Calculated properties

With r2SCAN, we obtain for Cs3RbTl2F6 [No. 12] a calculated least direct gap with spin-orbit coupling of 4.32 eV.

With r²SCAN+rVV10, we obtain for PbSnH2Cl8 [C2/m] a calculated least direct gap with spin-orbit coupling of 3.32 eV.

Calculations on Cu3TaS4 [Pmn21] with r2SCAN yield a calculated least direct gap with spin-orbit coupling of 1.16 eV.

In experiments on YBiO3 (defective fluorite-type cubic, Fm-3m), the smallest direct gap is 3.6 eV (film, spectroscopic ellipsometry and optical transmission). With r2SCAN, we obtain for YBiO3 [No. 148] a calculated least direct gap with spin-orbit coupling of 2.93 eV.

Calculations on TeSe2 [No. 5] with r²SCAN+rVV10 yield a calculated least direct gap with spin-orbit coupling of 0.71 eV.

With r2SCAN, we obtain for LiTl4F5 [No. 87] a calculated least direct gap with spin-orbit coupling of 2.73 eV.

With r²SCAN+rVV10, we obtain for CsAgAcBr5 [C2/c] a calculated least direct gap with spin-orbit coupling of 3.57 eV.

Calculations on CaAgBiSe3 [No. 11] with r²SCAN+rVV10 yield a calculated least direct gap with spin-orbit coupling of 0.71 eV.